Calculated properties

Formula & Space group & Method & Result & observed \\
\hline
W9Zr & P-6m2 & PBEsol & D(E) averaged from about 0.2 eV below to about 0.2 eV above E$_F$ 1.014 states/eV per atom & - \\
AuPdIn & P63/mmc & LDA & D(E) averaged from about 0.2 eV below to about 0.2 eV above E$_F$ 0.321 states/eV per atom & - \\
Pb2RuSnO6 & P4/mmm & PBE & D(E) averaged from about 0.2 eV below to about 0.2 eV above E$_F$ 0.329 states/eV per atom; spin polarization ratio near the Fermi energy 3.29 %; highest spin magnetic moment among all atomic sites 0.915 Bohr magnetons & - \\
fcc cobalt metal & - & RPBE & D(E) averaged from about 0.2 eV below to about 0.2 eV above E$_F$ 1.171 states/eV per atom; mean Fermi velocity ⟨v$_F$⟩ 3.743 10⁵ m/s; spin polarization ratio near the Fermi energy -73.63 %; highest spin magnetic moment among all atomic sites 1.706 Bohr magnetons & Co (cubic close-packed (fcc), nanocrystalline, Fm-3m): ordered moment 1.8 μB (film, 21.6 nm, for Co, 300 K, SQUID magnetometry) \\